LDA run on ScInO3 (No. 161) (remark: without LO-TO splitting) finished: highest-frequency Γ mode without LO–TO splitting = 645 cm^-1
PBE run on Fe5Mn3Pt2 (No. 166) finished: magnetization M = 1.8 Bohr magnetons per atom
PBEsol run on CuPt-ordered In2PAs (R3m), +2% biaxial strain in the (0001) plane finished: strain along the (0001) plane normal = -1.208 %
PBE run on InAlPSb (Pmm2) finished: transverse acoustic velocity vT in polycrystalline form = 2.591 km/s, Debye temperature ΘD from the average sound velocity = 283.4 K
PET-OMat-S (machine-learned potential) run on GaB5N5P (P3m1), +2.4% biaxial strain in the (0001) plane finished: ΔE vs. the undeformed cell = 14.31 meV per atom, mean in-plane stress σ∥ (positive = tensile) = 11.75 GPa
vdW-DF-cx run on MnFeCo (No. 107), -2% uniaxial deformation along [110] (remark: doubtful) finished: calculated bandgap = 0.0 eV
r2SCAN run on La2ScTiO6 (P4/mmm) finished: N(E) within ~0.2 eV of EF = 0.360 states/eV per atom, spin polarisation in the vicinity of the Fermi level = 62.91 %
PBEsol run on Fe3CoAu2 (No. 156) finished: heat of formation = 0.2 eV atom⁻¹
PBE0@PBE run on Ga4Al2PAs5 (Cm), +1.5% biaxial strain in the (100) plane finished: calculated minimum direct band gap = 2.114 eV
PET-OMat-S (machine-learned potential) run on Cr2VWMn4 (No. 166) (remark: without LO-TO splitting) finished: highest-frequency Γ mode without LO–TO splitting = 261 cm^-1
HSE06 run on ScN (No. 186), in the GaN lattice finished: calculated bandgap = 4.1 eV; vs observed: unstrained ScN (Fm-3m): band gap 0.9 eV
PBEsol run on FeCoPt (P3m1) finished: magnetization M = 1.5 Bohr magnetons per atom
r2SCAN run on SrSn2Sb2 (No. 164) finished: volume = 34 Å3/atom
rev-vdW-DF2 run on GaBNAs (No. 156) finished: heat of formation = -0.3 eV atom⁻¹
PBE run on YFe3 (No. 166), +1.6% biaxial strain parallel to (0001) finished: magnetization M = 1.4 Bohr magnetons per atom; vs observed: unstrained YFe3 (R-3m): saturation moment per atom 1.25 μB
MACE-MPA-0 (machine-learned potential) run on TaNbP2 (Imm2), +0.5% uniaxial strain along [010] finished: min. optical phonon freq. at Γ (imag. as negative) = 120.7 cm^-1
PET-MAD-S 1.6 (machine-learned potential) run on VWSi2 (No. 47) finished: Hill-averaged shear modulus GH = 88.21 GPa, Young's modulus (Voigt–Reuss–Hill average) = 230.3 GPa, polycrystalline Poisson's ratio ν (Hill average) = 0.305, polycrystalline longitudinal sound velocity = 5.904 km/s, transverse acoustic velocity vT in polycrystalline form = 3.125 km/s, Debye temperature ΘD from the average sound velocity = 438.1 K
PBE run on InGa2P2As (No. 156) finished: electron effective mass m* = 0.07 m_e
PET-OMat-S (machine-learned potential) run on OsSb2 (Pnnm) finished: volume = 22 Å3/atom; vs observed: volume 20.95 Å³/atom (diffraction)
PBEsol run on Ni3Au (No. 166) finished: heat of formation = 0.2 eV atom⁻¹
PET-OMAD-S (machine-learned potential) run on Sr2ScAsO6 (No. 123) finished: C44 = 67.74 GPa
PET-OMat-S (machine-learned potential) run on Mg2PbAsBr3 (No. 123) finished: volume = 28 Å3/atom
LDA run on Ba3HfTi2O9 (No. 123), under 9 GPa (remark: doubtful) finished: direction-averaged hole mass mh (harmonic mean) = 1.128 m_e
LDA (VWN) run on NbMoCo6 (No. 187) finished: calculated bandgap = 0.0 eV
CHGNet 0.3.0 (machine-learned potential) run on Pb2ScBiO6 (P4/mmm), at 6 GPa finished: volume = 14 Å3/atom
PBE run on HoV4FeSn7 (No. 44) finished: volume = 20 Å3/atom
r2SCAN run on Zr2PtNiSi4 (No. 6), -1% biaxial strain parallel to (001) finished: calculated bandgap = 0.0 eV
PBEsol run on Mg2SnSe3 (No. 71) finished: electron effective mass m* = 0.31 m_e
r2SCAN+rVV10 run on GeGa2Te4 (No. 166), +2.4% biaxial strain parallel to (0001) finished: calculated bandgap = 0.0 eV
PBE run on ScFe4Al4Sn4 (No. 42) finished: max. atomic spin moment ms = 1.650 Bohr magnetons
PBE run on CrFeP (No. 62) finished: heat of formation = -0.6 eV atom⁻¹
r2SCAN run on Ga3AsP2O12 (No. 5) finished: electron effective mass m* = 0.58 m_e